Calculated properties

| compound | space group | system | method | remark | result | experiment |
|---|---|---|---|---|---|---|
| ZrHfSeS$_{3}$ | - | two-dimensional (2D) nanosheet | GGA-PBE | - | E$_{vac}$ − E$_{CBM}$ 5.32 eV | - |
| orthorhombic NbTi$_{2}$Hf$_{2}$N$_{5}$ | Imm2 | - | LDA | - | calculated E$_{gap}$ 0.00 eV | - |
| rhombohedral Tl$_{3}$NS$_{3}$ | R3m | - | r²SCAN | doubtful: it includes the strain energy of another functional's geometry | formation energy from the elements 0.02 eV atom⁻¹ | - |
| orthorhombic Al$_{9}$NbTa$_{2}$ | Fmmm | substitutional Hf impurity at the Ta site, substituted fraction x = 1/6 | GGA-PBE | - | substitution energy E$_{sub}$ -0.18 eV | - |
| trigonal selenium (Se) | P3$_{1}$21 | - | LDA | - | V/N 22.8 Å³ per atom | volume = 27.10 Å³/atom (diffraction) |
| CaGe | Cmcm | - | r²SCAN | - | density of states within about 0.2 eV of the Fermi energy 0.349 states/eV per atom | - |
| Heusler Co$_{2}$MnSi(110) | - | 3.9 Å thick | GGA-PBE | - | density of states within about 0.2 eV of the Fermi energy 0.880 states/eV per atom; spin polarisation near the Fermi level 4.08 %; maximum spin magnetic moment on a single atom 3.502 μ_B | - |
| rhombohedral CdMg$_{3}$S$_{4}$ | R3m | substitutional In impurity at the Cd site, -1.5% (111) epitaxial strain, dopant fraction 1/4 | r²SCAN | doubtful | total spin magnetic moment of the cell 0.926 μ_B | - |
| rhombohedral CuLaO$_{3}$(11$\bar{2}$0) | R$\bar{3}$c | 11.0 Å thick | GGA-PBEsol | doubtful: the cells may differ in a second way, such as a distortion that only some of them made, so their differences needn't come from the stated change | work function 5.96 eV | - |
| L10 FeNi | - | - | GGA-PBEsol | - | unit cell dimension a 2.474 Å; c 3.526 Å | a = 2.533, c = 3.582 Å (diffraction) |
| Mg2ZnO3 | P-3m1 | (11-20) surface, 4.5 Å film | HSE | - | valence band maximum below the vacuum level 5.08 eV | - |
| Ni | Fm-3m | (001) surface, 10.6 Å film | r²SCAN | - | calculated E$_{gap}$ 0.00 eV | bulk Ni (Fm-3m): band gap = 0 eV (a metal, no gap) |
| hexagonal Ge$_{3}$Si | P6$_{3}$mc | substitutional As impurity at the Ge site (next to 1 Ge and 3 Si), -1.6% (0001) epitaxial strain, dopant fraction 1/24 | HSE | - | calculated gap between the highest occupied and lowest unoccupied levels 0.000 eV | - |
| ZrTiTe3Se | - | sheet | HSE03 | doubtful: the k-points may have missed a band edge, or a crossing of bands | calculated E$_{gap}$ 0.18 eV | - |
| chalcopyrite MgSiN2 | I-42d | (110) surface, 9.8 Å film | GGA-PBE | - | calculated E$_{gap}$ 2.56 eV | bulk MgSiN2 (Pna21): band gap = 5.6 eV (X-ray emission and absorption) |
| monoclinic antimony(III) phosphate (SbPO$_{4}$) | P2$_{1}$/m | substitutional Si impurity at the P site, substituted fraction x = 1/4 | PBE+D3(BJ) | doubtful: the moment doesn't fit the electron count, so bands are partly filled on this k-mesh | total spin magnetic moment of the cell 0.629 μ_B; maximum spin magnetic moment on a single atom 0.110 μ_B | - |
| aluminum arsenide (AlAs) | - | (110) face, 18.1 Å thick | r²SCAN | - | valence band maximum below the vacuum level 5.63 eV | AlAs (F-43m): ionisation energy = 6 eV |
| tetragonal Ga$_{2}$InP$_{3}$ | I$\bar{4}$m2 | - | PBE0@PBE | - | calculated largest gap near E$_{F}$ 2.594 eV; calculated gap between the highest occupied and lowest unoccupied levels 2.594 eV | - |
| orthorhombic Ge$_{2}$SiC | Pmn2$_{1}$ | - | LAK | - | density of states within about 0.4 eV of the Fermi energy 0.225 states/eV per atom | - |
| β-sodium disulfide | - | neutral S monovacancy, 32-atom simulation cell, S-rich chemical potentials | revPBE | doubtful: it includes the strain energy of another functional's geometry | formation energy 0.47 eV | - |
| trigonal GaIn$_{3}$Te$_{2}$Se$_{2}$ | P3m1 | neutral Ga antisite on the Te site (next to 3 In), 32-atom simulation cell | BLYP+D3 | doubtful | total spin magnetic moment of the cell 0.193 μ_B; maximum spin magnetic moment on a single atom 0.022 μ_B | - |
| trigonal Al$_{2}$CaGe$_{2}$(11$\bar{2}$0) | P$\bar{3}$m1 | 8.4 Å thick | GGA-PBE | - | E$_{vac}$ − E$_{CBM}$ 3.50 eV | - |
| orthorhombic AlGa$_{2}$As$_{3}$ | Imm2 | - | PBE0@PBE | - | calculated minimum direct energy gap 2.041 eV | - |
| rhombohedral LiSbS$_{3}$ | R3c | neutral native S interstitial, 30-atom simulation cell | GGA-PBE | - | calculated gap between the highest occupied and lowest unoccupied levels 0.025 eV | - |